Calculated properties

Co2PtNiSi4 (Pm, monoclinic) | GFN1-xTB (tight binding) (remark: doubtful: it relaxed to a cell whose proportions differ from the given one's by over 8%) | mean atomic volume 13.6 Å3/atom
MnRh6Co (P-6m2, hexagonal), uniaxially strained by -2.4% along [1-100] | MACE-MPA-0 (machine-learned potential) | mean atomic volume 13.6 Å3/atom
InTe (P63/mmc), -1.2% biaxial strain in the (0001) plane | PBE+D3 | mean atomic volume 36.6 Å3/atom; vs experiment: unstrained InTe (Fm-3m): volume 29.22 Å³/atom (diffraction)
ordered Ba0.5Sr0.5ZrO3 (P4/mmm, tetragonal), P4/mmm-type order, 67% pairs of dissimilar atoms | PET-MAD-S 1.6 (machine-learned potential) | mean atomic volume 14.5 Å3/atom
low cristobalite (SiO2) | PBEsol | mean atomic volume 14.9 Å3/atom; vs experiment: volume 14.40 Å³/atom (338 K, diffraction)
In2Si2O7 (C2/m, monoclinic), (001)-plane biaxial strain: -2% | PBEsol | mean atomic volume 11.8 Å3/atom; vs experiment: unstrained In2Si2O7 (C2/m): volume 11.89 Å³/atom (300 K, diffraction)
TiSnS4 (I-4, tetragonal), uniaxially strained by -1.5% along [001] | PBEsol | mean atomic volume 25.0 Å3/atom
PbSrTi2O6 (Amm2) | PBE | mean atomic volume 13.7 Å3/atom
W3SnS4Se4 (Pmm2, orthorhombic) | PBE+D3(BJ) | mean atomic volume 20.1 Å3/atom
FeAu7 (I4/mmm, tetragonal), uniaxially strained by +2% along [110] | EAM (force field) | mean atomic volume 16.3 Å3/atom
Ba2AgSi3 (Fddd, orthorhombic), uniaxially strained by +1.2% along [001] | PBE | mean atomic volume 27.0 Å3/atom; vs experiment: unstrained Ba2AgSi3 (Fddd): volume 26.30 Å³/atom (diffraction)
K2TeCl3Br3 (R3m, rhombohedral) | PET-OMAD-S+D3(BJ) (machine-learned potential) | mean atomic volume 29.0 Å3/atom
PdSi (Pmmn, orthorhombic) | PBE | mean atomic volume 14.5 Å3/atom; vs experiment: PdSi (Pnma): volume 14.51 Å³/atom (diffraction)
zinc-blende GeC (F-43m, cubic), uniaxially strained by +2.4% along [111] | GFN1-xTB (tight binding) | mean atomic volume 12.6 Å3/atom
ZrAg5Sn2 (Pmm2, orthorhombic), (100)-plane biaxial strain: -1% | PET-OMAD-S (machine-learned potential) (remark: doubtful: it relaxed to a cell whose proportions differ from the given one's by over 8%) | mean atomic volume 18.5 Å3/atom
MnFeCo (P3m1), +2.4% uniaxial strain along [11-20] | MEAM (force field) | mean atomic volume 11.8 Å3/atom
γ′-AlNi3 (Pm-3m) | SevenNet-l3i5 (machine-learned potential) | mean atomic volume 11.2 Å3/atom
Ag5CdSn2 (Pmm2, orthorhombic) | PBEsol | mean atomic volume 18.8 Å3/atom
ZnGeN2 (P3m1) | PET-OMAD-S (machine-learned potential) | mean atomic volume 11.5 Å3/atom; vs experiment: ZnGeN2 (Pna21): volume 11.40 Å³/atom (diffraction)
Ta2O5 (Cmmm, orthorhombic), P2/m before relaxation | PBEsol | mean atomic volume 13.8 Å3/atom; vs experiment: Ta2O5 (Pmmm): volume 12.73 Å³/atom (diffraction)
Ti3W9Al4 (C2, monoclinic), (001)-plane biaxial strain: -0.8% | EAM (force field) | mean atomic volume 16.9 Å3/atom
ordered Hf0.8Ti0.2B (Immm, orthorhombic) | PET-OMat-S (machine-learned potential) | mean atomic volume 13.6 Å3/atom
Li2MnO2 (P-3m1) | vdW-DF | mean atomic volume 9.8 Å3/atom; vs experiment: volume 9.38 Å³/atom (diffraction)
In2AlSb2As (P3m1, trigonal) | PBE | mean atomic volume 32.0 Å3/atom